First-principles data

| Formula | Symmetry | Case | Theory | Remark | Result | measured |
|---|---|---|---|---|---|---|
| Rb2Cu2Ti2PN3 | Fmm2 | - | SevenNet-0+D3(BJ) (machine-learned potential) | - | volume 19 Å³/atom | - |
| Li2TaSbO6 | P4/m | pressurized to 6 GPa | HSE06@PBE | - | calculated smallest direct gap 4.293 eV | - |
| Ba2HfO4 | I4/mmm | pressurized to 4 GPa | MACE-MPA-0 (machine-learned potential) | - | volume 17 Å³/atom | - |
| Li2MgMn3O8 | R-3m | +2.4% uniaxial deformation along [0001] | r²SCAN | - | largest spin moment on one atom 2.867 μB | unstrained Li2MgMn3O8 (cation-ordered cubic spinel, P4332): ordered moment 3 μB (powder, for Mn, 1.8 K, SQUID magnetisation isotherm up to 7 T) |
| RhPb | P63/mmc | - | GGA-PBE | - | volume 21 Å³/atom | RhPb (P6/mmm): volume 20.61 Å³/atom (diffraction) |
| PdNiSi2 | P21/m | - | PET-OMat-S (machine-learned potential) | - | formation energy -0.5 eV/atom | - |
| LiPTeO6 | Imma | - | r²SCAN+D3(BJ)-ATM | - | formation energy -1.6 eV/atom | - |
| Tl3AsO3 | R3m | - | GGA-PBEsol | - | lowest optical phonon at the zone centre (negative if imaginary) 16.02 cm⁻¹; mean electronic relative permittivity 7.839; long-wavelength refractive index (mean over directions) 2.800 | - |
| Pd2CuSn | Pmm2 | - | r²SCAN+rVV10 | - | density of states within about 0.2 eV of the Fermi level 0.382 states/eV per atom | - |
| InGa2Bi3 | I-4m2 | under biaxial strain of +1% in the (001) plane | GGA-PBE | - | volume 36 Å³/atom | - |
| Nb2CSb MAX phase | P63/mmc | - | MACE-MPA-0 (machine-learned potential) | - | volume 16 Å³/atom | - |
| CaCoV2O7 | P21 | - | r²SCAN | - | net magnetic moment 0.5 μB/atom | - |
| thortveitite-type In2Ge2O7 | C2/m | - | GGA-PBE | - | lattice constant a 6.765 Å; lattice constant b 8.972 Å; lattice constant c 5.009 Å; density 5.448 g/cm³; mean distance to the nearest neighbour 1.838 Å; β of the conventional cell 102.5 ° | a = 6.647, b = 8.773, c = 4.918 Å (300 K, X-ray diffraction, on the paper's own axes) |
| PbCdTe2 | P3m1 | - | rSCAN | - | mean electron effective mass 0.33 m_e | - |
| hexagonal YSi2 | - | - | r²SCAN | without LO-TO splitting | highest zone-center phonon frequency 404 cm-1 | - |
| ordered W0.5Mo0.5S3 | P4/mmm | - | r²SCAN | doubtful: it includes the strain energy of another functional's geometry | formation energy -0.1 eV/atom | - |